Simulation summary

Ti4GaGe in P4/mmm by MACE-MPA-0 (machine-learned potential) => formation energy -0.42 eV/atom
NbCoMo$_{4}$ in Cmm2 by SevenNet-l3i5 (machine-learned potential) => formation energy 0.02 eV/atom
Sn$_{2}$ZrF$_{8}$ in C2/m, (001) in-plane biaxial strain of -1.2% by rVV10 => volume 17.0 Å³/atom
InSnF$_{5}$ in Immm, ε$_{biax}$ = +1.5% in the (001) plane, all other strains zero by BEEF-vdW => energy relative to the unstrained cell 1.572 meV/atom, mean in-plane stress, positive in tension 1.078 GPa
TiGeO$_{4}$ in I$\bar{4}$m2, ε$_{biax}$ = -3.6% in the (110) plane, all other strains zero by r2SCAN => mean in-plane stress, positive in tension -18.38 GPa
HfZr$_{3}$C$_{2}$N$_{2}$ in Pmmm by r2SCAN => formation energy -1.57 eV/atom
ordered Sc$_{0.5}$In$_{0.5}$N in P4/nmm by rSCAN => computed smallest direct gap 1.003 eV
strontium aluminum tantalate in C2/m by MACE-MPA-0 (machine-learned potential) => lowest optical phonon at the zone centre (negative if imaginary) 18.10 cm⁻¹
CdCrSn in P4/nmm by LDA (remark: doubtful: it includes the strain energy of another functional's geometry) => formation energy 0.32 eV/atom
ZrAl$_{2}$Ge in I4/mmm by r2SCAN => density of states within about 0.2 eV of the Fermi level 0.379 states/eV per atom, mean Fermi velocity 5.392 10⁵ m/s, shear modulus (Hill average) 75.68 GPa, Young's modulus (Hill average) 185.8 GPa, elastic constant C11 211.5 GPa, elastic constant C12 110.1 GPa
RuCoNiAl$_{3}$ in P4mm by HSE03 => volume 12.1 Å³/atom
VAu in P4/nmm, with the lattice vectors of TiAu by PBEsol+SOC => density of states within about 0.2 eV of the Fermi level 1.087 states/eV per atom, largest spin moment on one atom 0.556 μB, largest orbital moment on one atom, in size 0.010 μB
Pb2MgSnS4 in P2/m, on the lattice of Pb2MgSnSe4 by PET-OMAD-S (machine-learned potential) => lowest optical phonon at the zone centre (negative if imaginary) -57.68 cm⁻¹
MgWPd$_{6}$ in P4/mmm by EAM (force field) => bulk modulus 132 GPa
dipotassium disulfide in P6$_{3}$/mmc by PBEsol => lowest optical phonon at the zone centre (negative if imaginary) 57.08 cm⁻¹
NiAs-type IrSb by LDA => formation energy -0.18 eV/atom
YZnNiGe2 in I-4m2 by r2SCAN => formation energy -0.60 eV/atom
Zr$_{2}$MoTiSi$_{4}$ in Pm by SCAN => density of states within about 0.2 eV of the Fermi level 0.483 states/eV per atom
BaSr$_{2}$Mg$_{2}$O$_{5}$ in C2/m by r2SCAN => density 4.925 g/cm³, mean distance to the nearest neighbour 2.304 Å, lattice constant a 11.81 Å, lattice constant b 3.367 Å, lattice constant c 8.472 Å, β of the conventional cell 118.0 °
Pb4F4I3Br in I4mm by HSE06 => computed smallest direct gap 2.787 eV
Hf8Rh2AgAu in I4/mmm by LDA => volume 18.5 Å³/atom
Rh$_{3}$Zn$_{2}$Sb in P$\bar{3}$m1, +2% [11$\bar{2}$0] uniaxial strain by LDA => density of states within about 0.2 eV of the Fermi level 0.562 states/eV per atom
AlBN$_{2}$ in P$\bar{4}$m2, at p = 7.5 GPa by DD-RSH-CAM => computed smallest direct gap 5.286 eV
Cs$_{2}$TeS$_{2}$ in Cmc2$_{1}$ by LDA => formation energy -0.94 eV/atom
cubic indium nitride, +1.2% [111] uniaxial strain by r2SCAN => volume 15.8 Å³/atom; vs measured: unstrained InN (P63mc): volume = 15.39 Å³/atom (diffraction)
MgZnO2 in P-3m1, +0.5% uniaxial strain along [0001] by LDA => energy relative to the unstrained cell 0.217 meV/atom, uniaxial stress, positive in tension 1.503 GPa
Y$_{2}$ScInN$_{4}$ in Cmmm, -3% [010] uniaxial strain, lateral dimensions fixed by r2SCAN => lowest optical phonon at the zone centre (negative if imaginary) 99.00 cm⁻¹
Ti2Ni in I4/mcm by LDA => computed band gap 0.00 eV
HfNb$_{2}$N in P4/nmm by HSE06 => lowest optical phonon at the zone centre (negative if imaginary) 75.02 cm⁻¹
cadmium germanium nitride in I$\bar{4}$2d, (001) in-plane biaxial strain of +0.8% by PBEsol => volume 13.1 Å³/atom
AsTe$_{2}$ in C2/m, shear strain of +1.5% between the [001] and [010] directions by PBEsol+D3(BJ) => energy relative to the unstrained cell 0.296 meV/atom, shear stress 0.243 GPa
Rh$_{2}$PtCuAl$_{4}$ in C222 by r²SCAN+SOC => volume 13.6 Å³/atom